Task: estimate the revTPSS result for Tl2O [R-3m, #166].
Answer: E_f -0.55 eV per atom
In experiments on it, the formation enthalpy is -178.7 kJ/mol (298 K).

Q: What does MS2 give for Pb5S2I6 [C2/m, #12]?
A: The E_f is -0.56 eV per atom.

Q: What does PBE+D3 give for NbCsB2O6 [Pmn2_1, #31]?
A: The E_f is -2.53 eV per atom.

Q: What does SCAN give for Mo2BC [Cmcm, #63]?
A: The E_f is -0.22 eV per atom.

Q: What does BEEF-vdW, with its ensemble's spread give for hexagonal Laves phase Mg2Ca?
A: The E_f is -0.13 eV per atom.
Experiment gives it a formation enthalpy of -39.4 kJ/mol (by acid solution calorimetry).

Q: What does vdW-DF3-opt2 give for wurtzite-stannite CdCu2GeS4?
A: The E_f is -0.45 eV per atom.

Q: What does DFT (PBE) give for Cs5P5Se12 [P-4, #81]?
A: The E_f is -0.63 eV per atom.

Q: What does PBE0 give for AgPd(IO3)3 [P-1]?
A: The E_f is -0.22 eV per atom.

Q: What does PBE+D3 give for In4Te3 [Pnnm, #58]?
A: The E_f is -0.25 eV per atom.
As measured, In4Te3 (Pnnm) has a formation enthalpy of -235.5 kJ/mol (powder, 298.15 K, bomb calorimetry of the reaction with Te to InTe).

Q: What does DFT (PBE) give for apatite Ca5P3O12F?
A: The E_f is -2.99 eV per atom.
In experiments on it, the formation enthalpy is -13744 kJ/mol for Ca10(PO4)6F2, or -3.3916 eV/atom (fluoroapatite, single crystal, 298 K).

Q: What does r2SCAN-L give for Bi4Pb7Se13 [C2/m, #12]?
A: The E_f is -0.57 eV per atom.

Q: What does r2SCAN meta-GGA give for LaCoGe3 [I4mm]?
A: The E_f is -0.57 eV per atom.

Task: estimate the vdW-DF2 result for karrooite (MgTi2O5) [Cmcm].
Answer: E_f -3.35 eV per atom
In the lab, it shows a formation enthalpy of -2509 kJ/mol (298 K, NIST-JANAF thermochemical tables).

Q: What does BLYP give for monoclinic CePO4?
A: The E_f is -3.00 eV per atom.
When it is measured, the formation enthalpy is -1978 kJ/mol (monazite, 298 K).

Q: What does r2SCAN meta-GGA give for SnTi2C MAX phase?
A: The E_f is -0.80 eV per atom.

Q: What does r2SCAN0 give for geikielite (TiMgO3) [R-3, #148]?
A: The E_f is -3.31 eV per atom.
Experiment gives TiMgO3 (R-3) a formation enthalpy of -1572.6 kJ/mol (298.15 K, solution calorimetry).

Task: estimate the DFT (PBE) result for inverse spinel Fe2MgO4 [Imma, #74].
Answer: E_f -1.70 eV per atom
Measurements on Fe2MgO4 (alloy, Fd-3m) find a formation enthalpy of -1441 kJ/mol (298.15 K, assessed experimental thermochemistry).

Task: estimate the r2SCAN+D3 result for CsCl-type PdSc.
Answer: E_f -0.92 eV per atom
When it is measured, the formation enthalpy is -179 kJ/mol.

Q: What does DFT-LDA give for cubic Laves phase LuAl2 [Fd-3m]?
A: The E_f is -0.50 eV per atom.

Task: estimate the DFT (PBEsol) result for Na3Li(SO4)2·6H2O [R3c].
Answer: E_f -1.46 eV per atom

Q: What does HSE06 hybrid DFT give for NaAsSe2 [Pbca, #61]?
A: The E_f is -0.61 eV per atom.

Q: What does r2SCAN+D3 give for Ba3Bi2TeO9 [P-3c1]?
A: The E_f is -2.15 eV per atom.

Task: estimate the r2SCAN+D3 result for ZnBi2B2O7 [Pba2, #32].
Answer: E_f -1.96 eV per atom

Q: What does HSEsol give for Cd4P2I3 [Pbca]?
A: The E_f is -0.42 eV per atom.

Q: What does DFT (PBE) give for CdSb [Pbca, #61]?
A: The E_f is -0.05 eV per atom.
Experiment gives it a formation enthalpy of -14.4 kJ/mol (298 K).

Task: estimate the HSE06 hybrid DFT result for SnGaKSe4 [I222, #23].
Answer: E_f -0.82 eV per atom

Q: What does vdW-DF2 give for RbCuZrSe3 [Cmcm]?
A: The E_f is -1.16 eV per atom.

Task: estimate the r2SCAN+rVV10 result for α-Ta5Si3.
Answer: E_f -0.68 eV per atom
In the lab, it shows a formation enthalpy of -334.7 kJ/mol, or -0.43364 eV/atom (298 K).

Q: What does r2SCAN, corrected for spin-orbit coupling give for Heusler SnNbNi2?
A: The E_f is -0.20 eV per atom.

Q: What does r2SCAN+D3 give for orthorhombic PdS2 [Pbca, #61]?
A: The E_f is -0.34 eV per atom.
As measured, it has a formation enthalpy of -81 kJ/mol (298 K, thermochemical tables).

Task: estimate the BEEF-vdW result for Cs4GeP4Se12 [Pca2_1, #29].
Answer: E_f -0.60 eV per atom

Q: What does BEEF-vdW give for orthorhombic PbCsBr3?
A: The E_f is -1.39 eV per atom.